Calculated properties

formula, symmetry, system, measured, functional, remark, result
CuHg2AlSe4, "I-4, #82", -, -, TM, -, calculated gap between filled and empty levels 0.000 eV
chalcopyrite silver aluminum sulfide, -, -, -, r2SCAN, -, formation energy -0.92 eV/atom
MoAl4, "Cm, #8", "Ga atom occupying an Al lattice site (Ga_Al) (site 6 of 7), sublattice concentration 1/24", -, LDA, -, density of states within about 0.4 eV of the Fermi level 0.365 states/eV per atom
CoNi(001) surface, "Pnma, #62", 9.9 Å thick film, -, r2SCAN, -, largest spin moment on one atom 2.155 μB
WC-type ZrSe, -, "neutral H interstitial (H_i), 54 atoms/cell", -, r2SCAN+rVV10, -, density of states within about 0.4 eV of the Fermi level 0.191 states/eV per atom
Ti3B2, P4/mbm, "neutral Ti vacancy (12-fold site), 30-atom cell", -, r2SCAN, -, mean outward shift of the defect site's first shell of neighbours -0.011 Å; largest shift of a host atom 0.153 Å
TlHgInCl6, "P312, #149", -, -, SOGGA11, doubtful: it relaxed to a cell whose proportions differ from the given one's by over 8%, hole mass (harmonic mean over directions) 3.494 m_e
TiMoSi, "Pnma, #62", -, -, vdW-DF-C09, -, density of states within about 0.4 eV of the Fermi level 0.524 states/eV per atom
Sc2HfIn(110) surface, "P4/mmm, #123", 6.9 Å thick film, -, r2SCAN+SOC, -, surface energy 1.32 J/m2
LuCuAs2, P4/nmm, -, -, vdW-DF, doubtful: it includes the strain energy of another functional's geometry, formation energy -0.60 eV/atom
Ti5Ta2Pd, "Fmm2, #42", "neutral Ta-site vacancy (V_Ta), 32-atom supercell, referenced to the pure elements", -, SevenNet-l3i5 (machine-learned potential), doubtful, formation energy 1.02 eV
Ti4Zr2C5, "R-3m, #166", "neutral Zr-on-Ti antisite defect (Zr_Ti) (site 1 of 2), 33-atom supercell, referenced to the pure elements", -, HSE06, doubtful: it includes the strain energy of another functional's geometry, formation energy 0.37 eV
Ir3Ni(110) surface, "P4/mmm, #123", 5.7 Å thick film, -, r2SCAN, -, density of states within about 0.2 eV of the Fermi level 1.273 states/eV per atom
chromium (Cr), "Im-3m, #229", "(311)-oriented surface, 6.4 Å thick film", "bulk Cr (Im-3m): band gap = 0 eV (a metal, no gap)", HSE12s, -, calculated band gap 0.00 eV
MgRh4Se8, "F-43m, #216", -, -, PBEsol, -, lowest optical phonon at the zone centre (negative if imaginary) 66.75 cm⁻¹
Ta4MoVC6, C2/m, "(100) surface, 9.3 Å film", -, LDA, doubtful, density of states within about 0.2 eV of the Fermi level 0.361 states/eV per atom
sodium ferrite (NaFeO2), "Pc, #7", -, -, HSE06, -, lattice constant a 5.697 Å; lattice constant b 7.093 Å; lattice constant c 5.400 Å
Ta2W2Se7Te, Pm, "Nb substituting for Ta (next to 5 Se and 1 Te), 1 in 4", -, LDA, -, density of states within about 0.4 eV of the Fermi level 0.479 states/eV per atom
InAl5As4Sb2, "P3m1, #156", "Hg atom occupying an Al lattice site (Hg_Al) (site 4 of 5), sublattice concentration 1/20", -, PBEsol, "doubtful: the moment doesn't fit the electron count, so bands are partly filled on this k-mesh", net spin moment of the cell 0.551 μB; largest spin moment on one atom 0.042 μB
Nb2Rh3Zn, "P4/mmm, #123", -, -, r2SCAN+SOC, -, density of states within about 0.2 eV of the Fermi level 0.773 states/eV per atom
La2Y4Sn3O2, I4/mmm, "neutral Y-on-Sn antisite (8-fold site), 33-atom cell, from the pure elements", -, HSE06, doubtful: it includes the strain energy of another functional's geometry, formation energy 6.46 eV
Cu2ZnSiO4(010) surface, "C2/m, #12", 5.6 Å thick film, -, r2SCAN, -, ionization energy 5.19 eV
Bi2SeTe2, "C2/m, #12", -, "Bi2SeTe2 (kawazulite, R-3m): density = 8.08 g/cm³ (calculated from X-ray cell)", HSE06+D3, -, lattice constant a 7.431 Å; lattice constant b 4.290 Å; lattice constant c 10.52 Å; density 7.662 g/cm³; mean distance to the nearest neighbour 3.040 Å; mean distance from Bi to its 6 nearest neighbours 3.058 Å
BaSbO2Cl(100) surface, "Cmcm, #63", 8.7 Å thick film, -, MACE-MPA-0+D3(BJ) (machine-learned potential), -, surface energy 0.93 J/m2